Computed values

- chalcopyrite silver aluminium telluride: rev-vdW-DF2 directionally averaged hole effective mass (harmonic mean) 0.241 mₑ
- ordered Hf₀.₂₅Zr₀.₇₅O₂ [I4̄2m], ε_biax = -0.75% in the (110) plane: r2SCAN (remark: doubtful) directionally averaged hole effective mass (harmonic mean) 1.654 mₑ
- B1 lithium chloride, ε_biax = -2% in the (001) plane: PBEsol directionally averaged hole effective mass (harmonic mean) 1.050 mₑ, strain energy per atom 3.113 meV atom⁻¹, average in-plane stress (σ_xx + σ_yy)/2 (tensile > 0) -1.615 GPa
- W₂Mo₂Se₇Te [Pm]: LDA directionally averaged hole effective mass (harmonic mean) 1.018 mₑ
- Ga5P2As3 [I-4m2], +1% uniaxial strain along [100], other dimensions held: PBE directionally averaged hole effective mass (harmonic mean) 0.100 mₑ, strain energy per atom 0.801 meV atom⁻¹, uniaxial tensile stress (negative in compression) 1.299 GPa
- Mg₂CdZnS₄ [P3m1]: r2SCAN directionally averaged hole effective mass (harmonic mean) 0.639 mₑ
- low cristobalite (silicon dioxide), under uniaxial strain of +1% in the [110] direction: PBE directionally averaged hole effective mass (harmonic mean) 1.927 mₑ
- alpha-gallium(III) oxide [R3̄c], under uniaxial strain of +1.5% in the [11̄00] direction: PBEsol (remark: doubtful) directionally averaged hole effective mass (harmonic mean) 1.380 mₑ
- ordered Ge₀.₆₂₅Si₀.₃₇₅ [R3m], +2.25% [0001] uniaxial strain, lateral dimensions fixed: PBEsol directionally averaged hole effective mass (harmonic mean) 0.098 mₑ
- strontium aluminum tantalate (Sr₂AlTaO₆) [P4/mmm], ε_biax = +1.5% in the (001) plane: SCAN directionally averaged hole effective mass (harmonic mean) 1.284 mₑ
- SrFe₂P₄O₁₄ [P1̄]: PBEsol (remark: not the ground state; doubtful) directionally averaged hole effective mass (harmonic mean) 1.560 mₑ
- ordered Si₂.₅Ge₀.₅N₄ [Cc], [001], [010] shear strain component = +2.25%: PBEsol (remark: doubtful) directionally averaged hole effective mass (harmonic mean) 1.368 mₑ
- MgLa2ZrO6 [P21/c], +1.5% uniaxial strain along [100]: PBEsol (remark: doubtful) directionally averaged hole effective mass (harmonic mean) 1.652 mₑ
- Ba₂SrTi₃O₉ [Cmmm], pressurized to 10 GPa: PW91 (remark: doubtful) directionally averaged hole effective mass (harmonic mean) 1.108 mₑ
- ordered Hf₀.₂₅Ti₀.₇₅O₂ [Immm], ε_biax = +1.5% in the (001) plane: GLLB-SC directionally averaged hole effective mass (harmonic mean) 2.921 mₑ
- ordered Hg₀.₂₅Zn₀.₇₅S [P3m1], ε_biax = +1.5% in the (0001) plane: r2SCAN directionally averaged hole effective mass (harmonic mean) 0.454 mₑ
- LaTaO4 [P2/c], +0.5% uniaxial strain along [001]: r2SCAN directionally averaged hole effective mass (harmonic mean) 1.901 mₑ, strain energy per atom 0.195 meV atom⁻¹, uniaxial tensile stress (negative in compression) 0.923 GPa
- Cs₂Pb₂Cl₃Br₃ [P4̄m2], +3% biaxial strain parallel to (001), zero out-of-plane strain: PBE directionally averaged hole effective mass (harmonic mean) 0.227 mₑ, average in-plane stress (σ_xx + σ_yy)/2 (tensile > 0) 1.311 GPa
- Ga₅Al₃P₄As₄ [R3m], ε_biax = -1% in the (101̄0) plane: PBEsol directionally averaged hole effective mass (harmonic mean) 0.215 mₑ, strain energy per atom 2.299 meV atom⁻¹, average in-plane stress (σ_xx + σ_yy)/2 (tensile > 0) -1.643 GPa
- MnO2 [P42nm]: PBE directionally averaged hole effective mass (harmonic mean) 2.107 mₑ, largest local spin magnetic moment μ_spin 2.211 Bohr magnetons; vs observed: MnO2 (rutile, P42/mnm): ordered moment = 2.34 μB (for Mn, neutron scattering)
- chalcopyrite ZnGeP2 [I-42d]: revPBE+D3(BJ) directionally averaged hole effective mass (harmonic mean) 0.200 mₑ, G_H 52.98 GPa, polycrystalline Young's modulus (Hill) 132.2 GPa, second-order elastic constant C11 136.9 GPa, second-order elastic constant C12 61.91 GPa; vs observed: hole mass = 0.5 m_e (260 to 430 K, transport)
- PZO (PbZrO₃) [Pm3̄m], with the lattice vectors of PbTiO₃: optB88-vdW directionally averaged hole effective mass (harmonic mean) 0.403 mₑ
- Ba₂ZrSnO₆ [P4/mmm]: WC directionally averaged hole effective mass (harmonic mean) 1.344 mₑ
- Na₂PtO₆ [R3̄]: LAK (remark: doubtful) directionally averaged hole effective mass (harmonic mean) 2.401 mₑ